calcium cyanamide [R-3m], strained +4.5% in shear between [0001] and [1-100] / PW91 / electron effective mass 0.62 electron masses
wurtzite zinc(II) selenide [P63mc], biaxially strained by +1.5% in the (0001) plane / GGA-PBE / electron effective mass 0.09 electron masses; vs experiment: unstrained ZnSe (phase not stated): electron mass = 0.16 m_e (4.2 K, photoluminescence)
HfSiO4 [Fmmm] / optB88-vdW / electron effective mass 0.75 electron masses
Sr2ZrO4 [Pbam], biaxially strained by +1% in the (010) plane / GGA-PBE / electron effective mass 0.71 electron masses
AgZn2GaO4 [P2/m], -1.2% uniaxial strain parallel to [001] / GGA-PBEsol / electron effective mass 0.44 electron masses
Zn2HgSeTe2 [I-4m2] / revPBE+D3(BJ) (remark: doubtful: the gap is so narrow that the bands may be inverted) / electron effective mass 0.03 electron masses
ordered In0.5Ga0.5S0.25Se0.75, 2D sheet, in-plane strain: +1.5%, biaxial / GLLB-SC / electron effective mass 0.22 electron masses
ordered PbZr0.5Ti0.5O3 [P4mm] / GGA-PBE (remark: doubtful) / electron effective mass 0.93 electron masses
LaCuAsCl [R3m] / revPBE / electron effective mass 1.32 electron masses
Sr2ZrPbO6 [Pmm2] / GGA-PBE / electron effective mass 0.30 electron masses
AlB3N4 [R3m] / GGA-PBE / electron effective mass 0.46 electron masses
Mg2TlAlCl8 [Cmmm], under 2 GPa pressure / GGA-PBEsol / electron effective mass 0.55 electron masses
beta-copper mercury iodide, -1.2% uniaxial strain parallel to [110] / DFT-LDA (remark: doubtful: the gap is so narrow that the bands may be inverted) / electron effective mass 0.10 electron masses
ordered AlSe0.75S0.25 [P3m1], biaxially strained by +3% in the (0001) plane / DFT-LDA / electron effective mass 0.67 electron masses
InGaAl4N6 [P3m1], biaxially strained by +0.75% in the (0001) plane / GGA-PBEsol / electron effective mass 0.28 electron masses
Mg3SSe2 [I-4m2] / GGA-PBE / electron effective mass 0.21 electron masses
ordered WS1.5Se0.5, 2D sheet / GFN1-xTB (tight binding) / electron effective mass 0.41 electron masses
ScTaCl8 [P2], +4.5% shear strain between [010] and [100] / GGA-PBE / electron effective mass 2.74 electron masses
defect chalcopyrite CdGa2S4 [I-4] / SCAN / electron effective mass 0.23 electron masses; vs experiment: electron mass = 0.21 m_e (single crystal, along c, 10 K, analysis of measured exciton spectra)
BaPbSn2O6 [I4mm], in the unit cell of BaPbTi2O6 / DFT-LDA / electron effective mass 0.27 electron masses
Cu4SiCO6 [C2] / WC / electron effective mass 0.92 electron masses
Ba3AlAs3 [Cmce] / GGA-PBEsol / electron effective mass 0.63 electron masses
PbCd5S3Se3 [Cm] / r²SCAN / electron effective mass 0.22 electron masses
CaH2O2 [P-3m1], +1.5% biaxial strain in the (0001) plane, other dimensions held / rSCAN / electron effective mass 0.49 electron masses
ordered Ge0.75Si0.25O2 [R-3], biaxially strained by +2.4% in the (0001) plane / GGA-PBEsol / electron effective mass 0.17 electron masses
Ba2SrHf3O9 [Pmm2] / GGA-PBEsol / electron effective mass 0.47 electron masses
Cd2TeSe [P-4m2] / r²SCAN / electron effective mass 0.09 electron masses
ordered Ba0.5Ca0.5TiO3 [Fm-3m] / GGA-PBEsol / electron effective mass 0.55 electron masses
strontium yttrium niobate [P4/mmm] / GGA-PBEsol (remark: doubtful: the gap is so narrow that the bands may be inverted) / electron effective mass 0.45 electron masses
ordered AlP0.25Sb0.75 [Pmm2], (001)-plane biaxial strain: +2%, cell clamped out of plane / PBE+D3 / electron effective mass 0.15 electron masses
tetragonal perovskite BTO, +1% uniaxial strain parallel to [001] / vdW-DF-cx / electron effective mass 0.59 electron masses; vs experiment: unstrained BaTiO3 (P4mm): electron mass = 6.5 m_e
ordered Cd0.5Zn0.5S [Cm], +0.5% uniaxial strain parallel to [001] / GGA-PBEsol / electron effective mass 0.14 electron masses